When unstrained PbCl2 (Pnma) is measured, the volume is 25.91 Å³/atom (diffraction). According to PBEsol, orthorhombic lead(II) chloride ((010) in-plane biaxial strain of +0.75%) has a volume of 25.6 Å³ per atom.
At the r2SCAN+D4+SOC level, HLuO$_{2}$ (Pmn2$_{1}$) shows a volume of 10.8 Å³ per atom.
According to r²SCAN, Ru2NbVN4 (Cm) (-1.2% biaxial strain in the (001) plane) has a volume of 9.8 Å³ per atom.
According to PBEsol, Fe$_{3}$Ni$_{3}$Pt$_{2}$ (Pmmm) has a volume of 12.0 Å³ per atom.
At the PBEsol level, Al$_{6}$BaHfNi$_{4}$ (P6/mmm) shows a volume of 15.9 Å³ per atom.
Experimentally, PbHfO3 (Pbam) has a volume of 14.10 Å³/atom (100 K, diffraction). According to PBEsol, cubic lead hafnate (Pm-3m) has a volume of 14.0 Å³ per atom.
According to PBE+D3(BJ), NbTi2ReS8 (P3m1) has a volume of 18.1 Å³ per atom.
According to r²SCAN, HfN$_{4}$Ti$_{3}$ (R-3m) (ε_[0001] = +2%, uniaxial) has a volume of 10.2 Å³ per atom.
According to MACE-MPA-0 (machine-learned potential), BaO$_{6}$PbZr$_{2}$ (P4/mmm) has a volume of 15.2 Å³ per atom.
According to PBE, Li5Sb (R32) (-0.8% biaxial strain in the (0001) plane) has a volume of 18.1 Å³ per atom.
Measurements on MnTiO3 (R-3) find a volume of 10.89 Å³/atom (diffraction). At the PET-OMat-S (machine-learned potential) level, pyrophanite (MnTiO3) (R-3) shows a volume of 11.3 Å³ per atom.
At the GFN1-xTB (tight binding) level, 3R-niobium disulfide shows a volume of 15.9 Å³ per atom.
At the PBE level, Al$_{4}$IrPt$_{3}$ (R3) (ε_[0001] = +1%, uniaxial) shows a volume of 14.8 Å³ per atom.
At the PET-OMAD-S (machine-learned potential) level, CdTe$_{8}$Zn$_{7}$ (R3m) ((0001) in-plane biaxial strain of -1%) shows a volume of 28.4 Å³ per atom.
According to PBE, Ba$_{2}$O$_{6}$SnTi (P4/mmm) has a volume of 13.8 Å³ per atom.
Experiment gives IrW (Pmma) a volume of 14.78 Å³/atom (diffraction). At the PBE level, IrW (Pm-3m) shows a volume of 15.7 Å³ per atom.